First-principles data

## Cs2NaAlF6 in Fm-3m
DFT-PBEsol results
average volume per atom: 15.8 Å^3/atom
experiment: Cs2NaAlF6 (R-3m): volume 16.46 Å³/atom (diffraction)

## Al2InP3 in I-4m2
PET-OMAD-S (machine-learned potential) results
VRH shear modulus G: 36.14 GPa
Young's modulus (Voigt–Reuss–Hill average): 93.69 GPa
C11: 134.6 GPa
C12: 36.44 GPa
C13: 59.98 GPa
C33: 107.2 GPa

## NbHf3N4 in Pmmm
DFT-HSE06 results
E_f: -1.59 eV atom⁻¹

## ScCaGe2 in Amm2, on the lattice of YScGe2
DFT-r2SCAN results
mean NN distance: 2.719 Å
⟨dNN⟩ (Ca site, 7-fold coordination): 2.975 Å

## Pt3HfS8 in P-3m1
r2SCAN+D3(BJ) results
electron band mass: 0.60 mₑ

## AlGaNiRu in Pmmm
DFT-HSE06 results
density of electronic states g(E) within roughly 0.2 eV on either side of the Fermi level: 0.161 states/eV per atom
⟨vF⟩: 8.254 10⁵ m/s
VRH shear modulus G: 114.7 GPa
Young's modulus (Voigt–Reuss–Hill average): 289.9 GPa
Poisson's ratio from the Hill-averaged bulk and shear moduli: 0.264
longitudinal acoustic velocity (polycrystalline average): 6.496 km s⁻¹

## CdLiKS2 in P2/c
MACE-MPA-0 (machine-learned potential) results
E_f: -0.94 eV atom⁻¹

## AlRuSc2 in Fm-3m, on the lattice of Sc2RuCo
DFT-r2SCAN results
density of electronic states g(E) within roughly 0.2 eV on either side of the Fermi level: 0.476 states/eV per atom
⟨vF⟩: 4.993 10⁵ m/s
intraband plasma frequency ωp (isotropic average): 4.614 eV
orientationally averaged ρλ figure of merit: 12.00 10⁻¹⁶ Ω m²

## TiNH in F-43m, +3% shear strain between [001] and [110]
DFT-PBEsol results
calculated band gap: 0.34 eV

## AlNaNH in P63mc
DFT-PBEsol results
average volume per atom: 11.3 Å^3/atom

## SrBaSb in P4/nmm
DFT-r2SCAN results
E_f: -0.98 eV atom⁻¹

## ordered Ca2Pd2Zn0.5Hg0.5 in C2/m
PET-OMat-S (machine-learned potential) results
min. optical phonon freq. at Γ (imag. as negative): 45.89 1/cm